HfO₂ [P4₂/nmc] / optB88-vdW / elastic constant C33: 292.1 GPa / elastic constant C44: 1.16 GPa / Poisson's ratio (Voigt–Reuss–Hill average): 0.397; vs measured: HfO2 (phase not stated): Poisson's ratio = 0.25 (bulk value)
Sr2NbWO6 [P4/m], at 8 GPa / DFT-PBE / average volume per atom: 13 Å³ per atom
Hg₂SSe [P3m1], +2.4% biaxial strain in the (0001) plane, other dimensions held / DFT-PBE / average nearest-neighbor distance: 2.666 Å / d_min(Hg–first shell): 2.619 Å / longest Hg bond length in the first coordination shell: 2.746 Å
Ir / DFT-r2SCAN / average volume per atom: 14 Å³ per atom; vs measured: volume = 14.15 Å³/atom (diffraction)
HfSi₄C₅ [P3m1] / DFT-PBE / electron band mass: 0.85 m_0
MoCrSb₄ [P2/m], -1% biaxial strain in the (001) plane / DFT-PBEsol / net magnetization: 0.0 Bohr magnetons per atom
NbSeS [P-6m2] / PBE+D3(BJ) / average volume per atom: 20 Å³ per atom
Zr2CSi [Pmmn] / DFT-r2SCAN / average volume per atom: 16 Å³ per atom
Ge5SiN8 [R-3m], -2.4% biaxial strain in the (0001) plane, other dimensions held / PET-OMat-S (machine-learned potential) / strain energy: 22.95 meV atom⁻¹ / ⟨σ∥⟩ (tension positive): -16.48 GPa
In₃Ga₅Se₆S₂ [P3m1], -1% biaxial strain in the (0001) plane / r2SCAN+D3(BJ) / hole eff. mass (directional harmonic avg.): 0.384 m_0 / strain energy: 1.944 meV atom⁻¹ / ⟨σ∥⟩ (tension positive): -1.164 GPa
YPb₂TaO₆ [Amm2], +4.5% uniaxial strain along [010] / r2SCAN+rVV10 / average volume per atom: 16 Å³ per atom
TiNi₃ [Pm-3m], on the lattice of FeNi3 / DFT-PBE / average vF: 2.705 10⁵ m/s / highest spin moment of any atom: 0.000 Bohr magnetons
TaTeF₂ [P4/mmm] / DFT (LDA) / computed band gap: 0.0 eV
chalcopyrite MgSiN₂ [I-42d] / DFT-PBE / lowest optical phonon frequency at Γ (imaginary shown as negative): 290.6 cm-1 / average electronic part of the relative permittivity: 4.451
Sr₃TiO₅ [I4/mcm] / MACE-MPA-0 (machine-learned potential) / incompressibility: 72 GPa
Sn₂STe [Cm], -3% uniaxial strain along [100] / DFT-PBEsol / a-axis length: 7.163 Å / b: 4.299 Å / lattice constant c: 7.411 Å / density ρ: 6.141 g/cc / average nearest-neighbor distance: 2.923 Å / d_min(Te–first shell): 3.103 Å
HfNbTi₂O₈ [Pmmm], -2.4% biaxial strain in the (001) plane / DFT-PBEsol / computed band gap: 0.0 eV
2H-WTe₂ / PET-MAD-S 1.6 (machine-learned potential) (remark: doubtful: it includes the strain energy of another functional's geometry) / formation enthalpy: -0.1 eV/atom; vs measured: WTe2 (Pmn21): formation enthalpy = -38 kJ/mol, or -0.131 eV/atom (single crystal, 298.15 K, fluorine combustion calorimetry)
Al₄P₃As [Cm], +3.6% biaxial strain in the (001) plane / GW (G₀W₀@PBE) / computed minimum direct band gap: 2.127 eV
Co [Fm-3m] / DFT-PBEsol / electronic density of states near the Fermi level (within about 0.2 eV): 1.139 states/eV per atom / average vF: 3.766 10⁵ m/s / near-EF spin polarization: -74.10 % / highest spin moment of any atom: 1.631 Bohr magnetons; vs measured: Co (cubic close-packed (fcc), nanocrystalline, Fm-3m): ordered moment = 1.8 μB (film, 21.6 nm, for Co, 300 K, SQUID magnetometry)
Sn₂GeTe₃ [P-3m1], +3.6% shear strain between [1-100] and [11-20] / rSCAN (remark: doubtful: so small a gap may close between the k-points) / computed band gap: 0.0 eV
SnSe, sheet / DFT-PBEsol / mean in-plane stiffness (2D Young's modulus): 51.43 N/m
BaSc2Zr [P-6m2] / DFT-PBE / computed band gap: 0.0 eV
rutile GeO₂ [P4₂/mnm] / DFT-r2SCAN / density ρ: 6.197 g/cc / average nearest-neighbor distance: 1.881 Å / a-axis length: 4.414 Å / lattice constant c: 2.878 Å / Ge-site bond length averaged over the 6 nearest neighbours: 1.891 Å; vs measured: density = 6.277 g/cm³ (rutile), a = 4.4, c = 2.87 Å (C4 (rutile) type)
Co3NiSi8 [Pmmm], +2% uniaxial strain along [001] / DFT-PBE / longest Co bond length in the first coordination shell: 2.348 Å / ⟨ε⊥⟩: -0.631 %
Ca₂FeTaO₆ [P4/mmm] / DFT-PBEsol / formation enthalpy: -2.6 eV/atom
SnGeO₃ [C2/m], -1.5% biaxial strain in the (001) plane / rev-vdW-DF2 / computed minimum direct band gap: 1.077 eV
Sr₂CaF₆ [Immm], +2.4% biaxial strain in the (001) plane / DFT-PBEsol / average volume per atom: 15 Å³ per atom
CdHgTe₂ [P3m1] / DFT-r2SCAN / a-axis length: 4.640 Å / lattice constant c: 7.606 Å / density ρ: 6.653 g/cc / average nearest-neighbor distance: 2.843 Å / d_min(Hg–first shell): 2.847 Å / longest Hg bond length in the first coordination shell: 2.853 Å
Mo₄S₅SeTe₂ [P3m1], -1.5% biaxial strain in the (0001) plane / rev-vdW-DF2 / strain energy: 6.903 meV atom⁻¹ / ⟨σ∥⟩ (tension positive): -3.655 GPa
Ba₂YTaF₁₂ [C222] / PET-OMat-S (machine-learned potential) / average volume per atom: 16 Å³ per atom
V₄Ni₄GaSi₃ [P-43m] / DFT-PBE / highest spin moment of any atom: 0.760 Bohr magnetons